Simulation summary

monoclinic Y2ScPt6Pd3 in C2/m, +1.5% biaxial (010) strain at constant perpendicular cell length / PET-MAD-S 1.6 (machine-learned potential) (remark: without LO-TO splitting) / highest zone-center phonon: 200 cm⁻¹
cubic ScCo2Zr in Fm-3m / PET-OMat-S (machine-learned potential) (remark: without LO-TO splitting) / highest zone-center phonon: 249 cm⁻¹
CoRu3Ni4 in P4/mmm / MACE-MPA-0 (machine-learned potential) (remark: without LO-TO splitting) / highest zone-center phonon: 232 cm⁻¹
AgCu2I4 in P-42m, -2.4% biaxial strain in the (001) plane / PBEsol (remark: without LO-TO splitting) / highest zone-center phonon: 175 cm⁻¹
ZrMnAu4 in C2/m / HSE06 (remark: without LO-TO splitting) / highest zone-center phonon: 200 cm⁻¹
SrNiCuZn in R3m / PBEsol (remark: without LO-TO splitting) / highest zone-center phonon: 248 cm⁻¹
SnGe4 in R3m, at 3 GPa / r2SCAN (remark: without LO-TO splitting) / highest zone-center phonon: 295 cm⁻¹
orthorhombic K2Mg3SiP4 in C222 / PET-OMat-S (machine-learned potential) (remark: without LO-TO splitting) / highest zone-center phonon: 415 cm⁻¹
trigonal SrSnSeO6 in P312 / PBE0-1/3 (remark: without LO-TO splitting) / highest zone-center phonon: 734 cm⁻¹
cubic Mg2ScCu in F-43m / HSE06 (remark: without LO-TO splitting) / highest zone-center phonon: 290 cm⁻¹
hexagonal BaTiAs2 in P63/mmc, (0001) biaxial strain, ε = +1.2% / HISS (remark: without LO-TO splitting) / highest zone-center phonon: 278 cm⁻¹
trigonal Ba3SrTa2O9 in P-3m1, (0001) biaxial strain, ε = +1% / PBEsol (remark: without LO-TO splitting) / highest zone-center phonon: 824 cm⁻¹
tetragonal LiCu2PSe4 in I-42m / r2SCAN (remark: without LO-TO splitting) / highest zone-center phonon: 383 cm⁻¹
trigonal Ba2Au in P-3m1 / r2SCAN (remark: without LO-TO splitting) / highest zone-center phonon: 85 cm⁻¹
orthorhombic Mg3HgS4 in Cmmm / HISS (remark: without LO-TO splitting) / highest zone-center phonon: 328 cm⁻¹
tetragonal TiMoN in P4/nmm / PET-OMAD-S (machine-learned potential) (remark: without LO-TO splitting) / highest zone-center phonon: 645 cm⁻¹
tetragonal RhCu2Mg3 in P4/mmm / MACE-MPA-0 (machine-learned potential) (remark: without LO-TO splitting) / highest zone-center phonon: 276 cm⁻¹
tetragonal CrZnAl2 in I-4m2 / PET-OMat-S (machine-learned potential) (remark: without LO-TO splitting) / highest zone-center phonon: 343 cm⁻¹
BeZn3Se3Te in R3m / PBEsol (remark: without LO-TO splitting) / highest zone-center phonon: 480 cm⁻¹
tetragonal TaRhPt2 in P4/mmm / LDA (remark: without LO-TO splitting) / highest zone-center phonon: 206 cm⁻¹
trigonal RbNaZn2Sb2 in P-3m1 / GAM (remark: without LO-TO splitting) / highest zone-center phonon: 182 cm⁻¹
monoclinic CdHgZnSe3 in Cm / PBEsol (remark: without LO-TO splitting) / highest zone-center phonon: 212 cm⁻¹
K2V2Br5Cl in Amm2, on the lattice of Rb2V2Br5Cl / PET-OMat-S (machine-learned potential) (remark: without LO-TO splitting) / highest zone-center phonon: 286 cm⁻¹
tetragonal WNi6In in P4/mmm / PBEsol (remark: without LO-TO splitting) / highest zone-center phonon: 270 cm⁻¹
hexagonal InAlO3 in P63/mmc, under an applied pressure of 3 GPa / HSE06 (remark: without LO-TO splitting) / highest zone-center phonon: 806 cm⁻¹
monoclinic sodium ozonide in P21 / HSE06 (remark: doubtful: it relaxed to a cell whose proportions differ from the given one's by over 8%; without LO-TO splitting) / highest zone-center phonon: 1136 cm⁻¹
monoclinic AgAu3Br3I in Cm / PET-OMat-S (machine-learned potential) (remark: without LO-TO splitting) / highest zone-center phonon: 223 cm⁻¹
monoclinic Cs5F4Cl in C2/m / PBEsol (remark: without LO-TO splitting) / highest zone-center phonon: 195 cm⁻¹
orthorhombic SnGe5 in Imm2, (010) biaxial strain, ε = +3% / PBEsol (remark: without LO-TO splitting) / highest zone-center phonon: 261 cm⁻¹
triclinic InGaAs2O8 in P-1 / PBEsol (remark: without LO-TO splitting) / highest zone-center phonon: 763 cm⁻¹
ZnO in F-43m, -2.4% uniaxial strain along [001] / Tersoff (force field) (remark: without LO-TO splitting) / highest zone-center phonon: 708 cm⁻¹; vs measured: ZnO (P63mc): highest zone-centre phonon = 552 cm⁻¹ (the silent B1 mode, at 10 K, by inelastic neutron scattering, on a single crystal)
rhombohedral Sc2ZnO4 in R3m / r²SCAN+D3(BJ) (remark: without LO-TO splitting) / highest zone-center phonon: 671 cm⁻¹